Simulation summary

Cs3Ag3P2 (cesium silver phosphide) (R-3m) by SCAN (remark: doubtful: it includes the strain energy of another functional's geometry) => formation energy -0.42 eV/atom
TaTiRu3Co3 (P4mm) by SevenNet-0 (machine-learned potential) => formation energy -0.23 eV/atom
YTaO4 (Cmc21) by MACE-MPA-0+D3(BJ) (machine-learned potential) => formation energy -3.40 eV/atom [observed: YTaO4 (M' monoclinic, P2/c): formation enthalpy -3.571 eV/atom (powder, 298 K, oxide melt solution calorimetry with literature oxide enthalpies)]
MoCu3 (Pmm2) by vdW-DF-cx (remark: doubtful: it includes the strain energy of another functional's geometry) => formation energy 0.27 eV/atom
Ca3GeO5 (P-43m) by r2SCAN+rVV10 => formation energy -2.81 eV/atom
GaS (gallium sulfide) (R3m) by HSE06+D3(BJ) (remark: doubtful: it includes the strain energy of another functional's geometry) => formation energy -0.83 eV/atom [observed: GaS (P63/mmc): formation enthalpy -46.4 kcal/mol, or -1.01 eV/atom (298 K, combustion calorimetry)]
Ga4B2As3Sb3 (P3m1) by GGA-PBEsol => formation energy 0.19 eV/atom
Cd3ZnSe4 (I-42m) by MS-B86bl => formation energy -0.58 eV/atom
Ti2Cr2C3 (C2/m) by MACE-MPA-0 (machine-learned potential) => formation energy -0.57 eV/atom
Sc2NiZn3 (R-3m) by PET-OMat-S (machine-learned potential) => formation energy -0.39 eV/atom
Zr-Rh-Pd-Cu compound ZrRhPdCu (Pmmm) by r²SCAN => formation energy -0.66 eV/atom
ScAlWO6 (scandium aluminum tungsten oxide) (P-31c) by LDA (remark: doubtful: it includes the strain energy of another functional's geometry) => formation energy -3.21 eV/atom
TiWSSe3 (P3m1) by r²SCAN (remark: doubtful: it includes the strain energy of another functional's geometry) => formation energy -0.85 eV/atom
MoZn4 (Im-3m) by HSE (remark: doubtful) => formation energy 0.62 eV/atom
Hg4ZnSe2Te3 (R3m) by LDA (remark: doubtful: it includes the strain energy of another functional's geometry) => formation energy -0.17 eV/atom
Rb2TeBr4I2 (C2/m) by PET-OMAD-S+D3(BJ) (machine-learned potential) => formation energy -1.26 eV/atom